[GGA-PBE] SnSSe, sheet: computed VBM–CBM gap = 0.99 eV
[rSCAN] SnO2, sheet, -1% uniaxial strain in its plane, at right angles to a shortest lattice vector (remark: doubtful): m_h* (harmonic average over directions) = 3.594 m_e
[SevenNet-0 (machine-learned potential)] NaCl-type InTe, +0.5% biaxial strain parallel to (001): energy relative to the unstrained structure = 0.317 meV per atom, direction-averaged in-plane stress σ_ip (positive for tension) = 0.320 GPa
[LAK] Hf3 S1 Se7 Ti1, 2D slab, +1% in-plane biaxial strain: valence band maximum below the vacuum level = 5.87 eV
[LDA] Al1 F1 S2 Sn1 (P4/mmm): ΔE_f = -1.59 eV atom⁻¹
[GGA-PBEsol] As1 Ga3 P1 Sb1 (Imm2): S-wave velocity of the polycrystalline material = 2.801 km s⁻¹, elastic-constant Debye temperature T_D = 322.7 K
[r²SCAN] Al1 Bi2 O6 Sc1 (P4/mmm): crystal density = 8.174 g cm⁻³, mean nearest-neighbour distance = 2.062 Å, a-axis length = 3.928 Å, c lattice constant = 7.712 Å, mean distance d_avg of the 12 nearest atoms from the Bi site = 2.761 Å
[vdW-DF-cx] O12 Re3 W1 (Pmm2) (remark: doubtful): density of states within about 0.4 eV of the Fermi energy = 0.346 states/eV per atom
[GGA-PBEsol] Pb2F2ClBr (P4mm), +3% uniaxial strain along [100]: electron effective mass m* = 0.44 m_e
[GFN1-xTB (tight binding)] Si3 Sn5 (P3m1) (remark: without LO-TO splitting): ω_max(Γ) = 434 1/cm
[WC] Au7 Rb4 Sn2 (R-3m), +2.25% biaxial strain parallel to (11-20): mean atomic volume = 30.4 Å3/atom; vs expt.: unstrained Au7 Rb4 Sn2 (R-3m): volume 29.88 Å³/atom (diffraction)
[HSE06+D3(BJ)] Hf1 O6 Sn1 Zn2 (R3): computed direct gap E_g,dir = 4.261 eV
[GGA-PBE] Co1 Fe6 (C2/m), uniaxial [001] strain of -1.5%: density of states within about 0.2 eV of the Fermi energy = 0.749 states/eV per atom, spin polarization near the Fermi level = 22.82 %, largest local magnetic moment (spin contribution) = 2.452 μB, energy relative to the unstrained structure = 2.177 meV per atom, applied uniaxial stress (σ > 0 for tension) = -4.231 GPa
[optB86b-vdW] Pt2Co2GeSi3 (Pm): density of states within about 0.2 eV of the Fermi energy = 0.239 states/eV per atom
[MACE-MPA-0 (machine-learned potential)] Ge3 O8 Zr1 (P2/m): ΔE_f = -2.15 eV atom⁻¹
[r²SCAN] As1 Bi1 Fe2 K1 (I4mm), (100)-plane biaxial strain: +2.25%, cell clamped out of plane: density of states within about 0.2 eV of the Fermi energy = 0.555 states/eV per atom, spin polarization near the Fermi level = -5.94 %, largest local magnetic moment (spin contribution) = 2.325 μB
[LDA] Mn1 Se2 (Pa-3): net spin moment = 0.34 μB per atom; vs expt.: Mn1 Se2 (P-3m1): saturation moment per atom 1.3 μB (monolayer, film, approximate, MBE-grown on GaSe-seeded GaAs)
[optB88-vdW] S4 Ta1 W1 (P-6m2), -0.5% biaxial strain parallel to (0001): mean atomic volume = 18.9 Å3/atom
[r²SCAN] HfZr3Se6S2, sheet: m_h* (harmonic average over directions) = 0.198 m_e
[PBE0] PbF2 (Fm-3m): computed VBM–CBM gap = 6.51 eV; vs expt.: band gap 5.0 eV (cubic)
[GGA-PBEsol] Ag1 K2 S4 V1 (Fddd), with the lattice vectors of K2AgVSe4: mean nearest-neighbour distance = 2.509 Å, mean distance d_avg of the 2 nearest atoms from the S site = 2.343 Å
[PET-OMat-S (machine-learned potential)] Ti5NbC3N3 (Cm): mean atomic volume = 10.2 Å3/atom
[MACE-MPA-0+D3(BJ) (machine-learned potential)] γ-Si3N4 (Fd-3m), +1.8% shear strain between [001] and [110]: energy relative to the unstrained structure = 2.956 meV per atom, σ_shear = 6.292 GPa
[SevenNet-l3i5 (machine-learned potential)] In2AuSb3 (P-3m1): ΔE_f = -0.05 eV atom⁻¹
[r²SCAN+rVV10] As1 Ga6 P5 (P3m1) (remark: doubtful: it includes the strain energy of another functional's geometry): ΔE_f = -0.47 eV atom⁻¹
[GFN1-xTB (tight binding)] Si7 Sn1 (Amm2), with the lattice vectors of GeSi7: compression modulus = 97 GPa
[MACE-MPA-0 (machine-learned potential)] YLuO3 (P3m1): ΔE_f = -3.70 eV atom⁻¹
[SCAN] Ni3Pd (P63/mmc): computed VBM–CBM gap = 0.00 eV
[GGA-PBEsol] GeSnS4, sheet: valence band maximum below the vacuum level = 6.48 eV
[optB88-vdW] Ca1 O9 Pb2 Zr3 (P4mm), with the lattice vectors of CaPb2Ti3O9: m_h* (harmonic average over directions) = 0.648 m_e
[SCAN] Cl2 Cs1 K1 (Cmcm): computed direct gap E_g,dir = 5.223 eV
[PBE+D3(BJ)] Al1 As2 In2 P1 (Cm): m_h* (harmonic average over directions) = 0.125 m_e